How well do first-principles methods describe BaLa2In2O7 (P42/mnm)?

Volume. Experiment gives 15.18 Å³/atom (diffraction). Calculations give 15.21 Å³/atom with DFT-HSE06 and 15.3 Å³/atom with DFT-r2SCAN.